{"compound": "monoclinic In2SiGeO7", "space_group": "#8", "system": "ε_[001] = +1.6%, uniaxial", "method": "HSE06@PBE", "theoretical E_gap [eV]": 4.20}
{"compound": "tetragonal germanium", "space_group": "#96", "system": "ε_[110] = +1.2%, uniaxial", "method": "Tersoff (force field)", "atomic volume [Å³ per atom]": 21.9, "measured": "unstrained Ge (P43212): volume = 20.45 Å³/atom (diffraction)"}
{"compound": "trigonal Cd2HgS2Se", "space_group": "#156", "system": "biaxial ε∥ = +0.8%, (0001) plane", "method": "Stillinger-Weber (force field)", "remark": "without LO-TO splitting", "highest Γ-point phonon frequency [cm-1]": 366}
{"compound": "cooperite (platinum monosulfide)", "system": "under +1.8% shear between [110] and [001]", "method": "r²SCAN", "strain energy Es [meV/atom]": 0.547, "stress in shear [GPa]": 0.522}
{"compound": "anatase hafnium dioxide", "method": "LDA", "E_form [eV per atom]": -3.95, "measured": "HfO2 (phase not stated): formation enthalpy = -273.6 kcal/mol (298.15 K, combustion calorimetry)"}
{"compound": "hexagonal boron nitride", "system": "ε_[11-20] = -2.4%, uniaxial", "method": "rev-vdW-DF2", "CBM effective mass [m_e]": 0.52}
{"compound": "monoclinic Pb2TeO5", "space_group": "#12", "method": "SevenNet-l3i5 (machine-learned potential)", "lowest zone-centre optic mode frequency (negative when imaginary) [cm-1]": -40.40}
{"compound": "vanadium(IV) sulfide", "system": "freestanding sheet", "method": "revPBE", "theoretical E_gap [eV]": 0.00}